First-principles data

DFT (PBE) predicts that the europium palladium germanide EuPd2Ge2 in P4/nmm (at 8 GPa) has a magnetic moment of 1.37 μB/atom.
DFT (r2SCAN) gives the Nb-W-Mo compound Nb4W3Mo in Pm (-4.5% biaxial strain in the (001) plane, other dimensions held) a density of states within about 0.2 eV of the Fermi level of 0.504 states/eV per atom, an energy relative to the unstrained cell of 128.5 meV/atom and a mean in-plane stress, positive in tension of -30.11 GPa.
mBJ predicts that ScGa3O6 in Cm (+1% biaxial strain in the (001) plane) has an electron effective mass of 0.41 m_e.
WC predicts that SnSi2O6 in C2 has a hole mass (harmonic mean over directions) of 2.761 m_e.
DFT (PBEsol) predicts that hcp Al in P63/mmc has a bulk modulus of 79 GPa. In experiments on Al (Fm-3m), the bulk modulus is 72 GPa (298 K).
DFT (r2SCAN) gives the lithium mercury hydride LiHgH2 in P4/mmm (at 10 GPa) a volume of 10.1 Å³/atom.
DFT (PBE) predicts that WGePbO6 in P2 (at 2 GPa) has a calculated band gap of 3.17 eV.
PET-OMat-S (machine-learned potential) gives Co4SiGe in P-6m2 a formation energy of -0.22 eV/atom.
GFN1-xTB (tight binding) predicts that hcp Cu has a volume of 14.0 Å³/atom. Experiment gives Cu (Fm-3m) a volume of 11.81 Å³/atom (diffraction).
HSEsol gives the barium iron nickel oxide Ba4FeNiO8 in Pc a magnetic moment of 0.43 μB/atom.
GLLB-SC predicts that the cadmium zinc chloride Cd2ZnCl6 in P-3m1 (+4.5% uniaxial strain along [11-20]) has a calculated smallest direct gap of 5.981 eV.
HSEsol gives GeAs2S2Te2 in Cm a calculated band gap of 0.15 eV.
r2SCAN+D3(BJ) gives In2PAs in P-4m2 (-2% biaxial strain in the (100) plane) a calculated band gap of 0.72 eV.
CHGNet 0.3.0 (machine-learned potential) predicts that Te in Pm-3m has a volume of 32.6 Å³/atom. When Te (P3121) is measured, the volume is 33.99 Å³/atom (diffraction).
DFT (PBE) predicts that the manganese nickel oxide Mn5NiO8 in R-3m (remark: not the ground state) has a volume of 11.1 Å³/atom.
DFT (PBEsol) gives marcasite-type RuAs2 a volume of 16.6 Å³/atom. Measurements on it find a volume of 16.61 Å³/atom (diffraction).
DFT (PBE) gives the W-Ir-Al compound WIrAl3 in I4mm a formation energy of -0.32 eV/atom.
DFT (r2SCAN) predicts that the Na-Sn compound Na9Sn4 in Cmcm has a density of states within about 0.4 eV of the Fermi level of 0.277 states/eV per atom.
DFT (PBEsol) gives HfZrN2 in P-6m2 (-3.6% biaxial strain in the (0001) plane, other dimensions held) a lowest optical phonon at the zone centre (negative if imaginary) of 181.3 cm⁻¹.
PBE+D3(BJ) predicts that the indium telluride InTe in P63/mmc (-0.75% uniaxial strain along [11-20]) has a volume of 35.3 Å³/atom. Experiment gives unstrained InTe (Fm-3m) a volume of 29.22 Å³/atom (diffraction).
PET-MAD-S 1.6 (machine-learned potential) predicts that Hf2Pt2S7Se in Cm has a lowest optical phonon at the zone centre (negative if imaginary) of 35.43 cm⁻¹.
hybrid DFT (HSE06) gives a sheet of bismuth selenide Bi2Se3 a calculated smallest direct gap of 1.789 eV.
CHGNet 0.3.0 (machine-learned potential) predicts that MgMnOS in Cm (+1.2% uniaxial strain along [100]) has an energy relative to the unstrained cell of 0.484 meV/atom and a uniaxial stress, positive in tension of 0.557 GPa.
DFT (PBE) predicts that Zr2NCl in P-6m2 has a density of 6.330 g/cm³, a mean distance to the nearest neighbour of 2.441 Å, a lattice constant a of 3.149 Å, a lattice constant c of 7.085 Å and a mean distance from the Zr site to its 3 nearest neighbours of 2.335 Å.
revTPSS gives ScAl2BN4 in P3m1 (on the lattice of GaAl2BN4) an electron effective mass of 0.76 m_e.
DFT (PBE) predicts that 3C-SiC in F-43m (+1.2% shear strain between [001] and [110]) has a calculated smallest direct gap of 4.444 eV. As measured, unstrained SiC (cubic, F-43m) has a smallest direct gap of 6.0 eV (300 K).
PBE+D3(BJ) gives Ti2S3Se in P3m1 (on the lattice of Mo2S3Se) a density of states within about 0.2 eV of the Fermi level of 0.366 states/eV per atom.
PBEsol+D3 gives AgAlSeS in I212121 (-3% biaxial strain in the (001) plane) a lowest optical phonon at the zone centre (negative if imaginary) of -30.10 cm⁻¹.
SevenNet-0 (machine-learned potential) predicts that Ba2BiSbO6 in C2/m has a volume of 16.2 Å³/atom. Experiment gives it a volume of 15.54 Å³/atom (diffraction).
DFT (PBEsol) predicts that LiLaGeP2 in Pmmm has a formation energy of -0.78 eV/atom.
DFT (PBEsol) predicts that Ti3SiC4 in P-43m has a volume of 12.2 Å³/atom.
DFT (PBEsol) gives WSeO6 in P4cc a formation energy of -1.18 eV/atom.